B2 ScRu (Pm3̄m), at a pressure of 8 GPa by GGA-PBEsol → volume per atom 15.2 Å³ per atom [lab value: ScRu (Pm-3m) at ambient pressure: volume 16.43 Å³/atom (diffraction)]
GaB₅N₅P (P3m1) by rev-vdW-DF2 → volume per atom 9.3 Å³ per atom
BaAu₂PbO₄ (C2/m), under biaxial strain of +1.5% in the (001) plane by MACE-MPA-0 (machine-learned potential) → volume per atom 20.3 Å³ per atom
ReO3-type tungstic oxide, uniaxially strained by -0.5% along [110] by PET-OMAD-S (machine-learned potential) → volume per atom 13.8 Å³ per atom [lab value: unstrained WO3 (P21/c): volume 13.24 Å³/atom (diffraction)]
Co2PtPd3Ni6 (Pmm2) by EAM (force field) → volume per atom 12.3 Å³ per atom
Fe (I4/mmm) by GGA-PBE → volume per atom 10.8 Å³ per atom [lab value: Fe (Im-3m): volume 11.78 Å³/atom (diffraction)]
Rb₂Zr₂O₅ (P4/mmm) by GGA-PBE → volume per atom 17.1 Å³ per atom
CdSn₅O₆ (Cm), uniaxially strained by +1.5% along [100] by DFT-LDA → volume per atom 16.8 Å³ per atom
Si2N2O (Cmc21) by PET-OMAD-S+D3(BJ) (machine-learned potential) → volume per atom 11.7 Å³ per atom [lab value: volume 11.81 Å³/atom (diffraction)]
ScBAl₂N₄ (Pm) by PET-OMat-S (machine-learned potential) → volume per atom 10.2 Å³ per atom
Fe₃Co₈Pd (P2/m), under biaxial strain of +1% in the (010) plane by PET-OMat-S (machine-learned potential) → volume per atom 11.5 Å³ per atom
rocksalt magnesium sulphide by GGA-PBE → volume per atom 18.3 Å³ per atom [lab value: volume 17.61 Å³/atom (diffraction)]